LAK gives AgAl (R-3m) (started as R-3m) a density of states within about 0.2 eV of the Fermi level of 0.240 states/eV per atom.

LDA gives Mg6AgSb (No. 38) a density of states within about 0.2 eV of the Fermi level of 0.358 states/eV per atom.

r2SCAN predicts that PbHgSeTe (R3m) (at 1 GPa) has a density of states within about 0.2 eV of the Fermi level of 0.226 states/eV per atom and a mean Fermi velocity of 4.940 10⁵ m/s.

RPBE gives IrPtNi2Si4 (No. 6) (+2.4% biaxial strain in the (100) plane, other dimensions held) a density of states within about 0.2 eV of the Fermi level of 0.330 states/eV per atom.

PBEsol gives Fe2PtNi5 (No. 123) (+0.5% uniaxial strain along [001]) a density of states within about 0.2 eV of the Fermi level of 0.807 states/eV per atom, a spin polarisation near the Fermi level of -59.91 %, a largest spin moment on one atom of 2.916 μB, an energy relative to the unstrained cell of 0.132 meV/atom and a uniaxial stress, positive in tension of 0.919 GPa.

optB88-vdW gives Tl2SbBi (P4/mmm) a density of states within about 0.2 eV of the Fermi level of 0.497 states/eV per atom and a mean Fermi velocity of 6.391 10⁵ m/s.

PBEsol gives La2TiCoO6 (No. 225) (at 4 GPa) a density of states within about 0.2 eV of the Fermi level of 0.223 states/eV per atom, a spin polarisation near the Fermi level of 95.92 % and a largest spin moment on one atom of 0.864 μB. When La2TiCoO6 (P21/c) at ambient pressure is measured, the ordered moment is 2.88 μB (for Co, 1.5 K, neutron powder diffraction).

AM05 predicts that Co2Ni2SiGe3 (No. 6) has a density of states within about 0.2 eV of the Fermi level of 0.379 states/eV per atom.

PBEsol gives Ni2GeSi (No. 25) a density of states within about 0.2 eV of the Fermi level of 0.311 states/eV per atom and a mean Fermi velocity of 5.862 10⁵ m/s.

rSCAN predicts that HgIn (R-3m) has a density of states within about 0.2 eV of the Fermi level of 0.426 states/eV per atom and a mean Fermi velocity of 12.28 10⁵ m/s.

PBE predicts that TiCo2PtSi4 (Pm) (-3% uniaxial strain along [100]) has a density of states within about 0.2 eV of the Fermi level of 0.596 states/eV per atom, an energy relative to the unstrained cell of 3.270 meV/atom and a uniaxial stress, positive in tension of -1.965 GPa.

PBE predicts that CsMn2P2 (I4/mmm) (-2.25% biaxial strain in the (110) plane, other dimensions held) has a density of states within about 0.2 eV of the Fermi level of 0.640 states/eV per atom, a spin polarisation near the Fermi level of -65.39 %, a largest spin moment on one atom of 1.865 μB, an energy relative to the unstrained cell of 9.255 meV/atom and a mean in-plane stress, positive in tension of -3.130 GPa. In experiments on unstrained CsMn2P2 (I4/mmm), the ordered moment is 2.94 μB (for Mn, 3.5 K, neutron powder diffraction).

r2SCAN predicts that In5N2As3 (No. 160) (+0.8% uniaxial strain along [0001]) has a density of states within about 0.2 eV of the Fermi level of 0.128 states/eV per atom.

r2SCAN predicts that Nb2VN3 (No. 164) (at 1.5 GPa) has a density of states within about 0.2 eV of the Fermi level of 0.581 states/eV per atom.

r2SCAN gives ThPt5 (P6/mmm) a density of states within about 0.2 eV of the Fermi level of 0.709 states/eV per atom.

LDA (VWN) gives TiVN2 (No. 25) (+1% biaxial strain in the (010) plane) a density of states within about 0.2 eV of the Fermi level of 0.808 states/eV per atom and a mean Fermi velocity of 2.077 10⁵ m/s.

PBE predicts that NaCl-type tin antimonide (-2% uniaxial strain along [111]) (remark: doubtful: the k-mesh, or the interpolation on it, may be too coarse) has a density of states within about 0.2 eV of the Fermi level of 0.488 states/eV per atom and a mean Fermi velocity of 12.75 10⁵ m/s.

PBE gives Na4PNF2 (No. 156) (at 3 GPa) a density of states within about 0.2 eV of the Fermi level of 0.174 states/eV per atom.

PBE gives BaSrPd4As4 (No. 12) a density of states within about 0.2 eV of the Fermi level of 0.452 states/eV per atom.

PBEsol gives In2BAs3 (P3m1) (+0.5% uniaxial strain along [0001]) a density of states within about 0.2 eV of the Fermi level of 0.068 states/eV per atom, an energy relative to the unstrained cell of 0.206 meV/atom and a uniaxial stress, positive in tension of 0.666 GPa.

LDA gives SrPb (No. 63) a density of states within about 0.2 eV of the Fermi level of 0.440 states/eV per atom and a mean Fermi velocity of 4.492 10⁵ m/s.

RPBE predicts that AgCuCo (No. 107) (at 3 GPa) has a density of states within about 0.2 eV of the Fermi level of 0.956 states/eV per atom, a mean Fermi velocity of 3.137 10⁵ m/s, a spin polarisation near the Fermi level of -69.68 % and a largest spin moment on one atom of 1.694 μB.

PBEsol predicts that ZrWN (No. 8) (on the lattice of TiWN) has a density of states within about 0.2 eV of the Fermi level of 0.300 states/eV per atom.

RPBE gives TaNbC2 (Imm2) a density of states within about 0.2 eV of the Fermi level of 0.857 states/eV per atom and a mean Fermi velocity of 3.068 10⁵ m/s.